DFT results

Al2Ga3InN6 in C222 / Hartree-Fock / theoretical E_g (direct): 10.46 eV
Cd3AsClI2 in Pm, on the lattice of Cd3SbClI2 / HSE06 / theoretical E_g (direct): 1.592 eV
WCs2O2S2 in C2/c, -2.25% biaxial strain in the (001) plane / PBEsol / theoretical E_g (direct): 2.829 eV
Au2BaSiTe3Se in P1, -1.6% uniaxial strain along [100] / DD-r2SCANH / theoretical E_g (direct): 1.623 eV
VTl3O4 in Imm2, -0.75% uniaxial strain along [100] / MN12-SX / theoretical E_g (direct): 3.756 eV
LiSb3O4Cl2 in Amm2, +3% biaxial strain in the (100) plane, other dimensions held / AM05 / theoretical E_g (direct): 2.347 eV
Ga5AlN6 in P3m1 / DD-RSH-CAM / theoretical E_g (direct): 3.865 eV
ordered Mg0.25Zn0.75O in Cmmm / PBE0 / theoretical E_g (direct): 3.824 eV; vs measured: Mg0.25Zn0.75O (alloy, P63mc): band gap 3.83 eV (film, optical absorption)
MgZn5S3Se3 in P3m1 / r2SCAN+D3(BJ)-ATM / theoretical E_g (direct): 2.240 eV
HfIn3Sc3Se8 in R-3m / HSE06 / theoretical E_g (direct): 0.576 eV
ordered PbS0.6Se0.4 in R-3m / WC / theoretical E_g (direct): 0.294 eV
Al2GaScN4 in P2/m / TASK / theoretical E_g (direct): 2.704 eV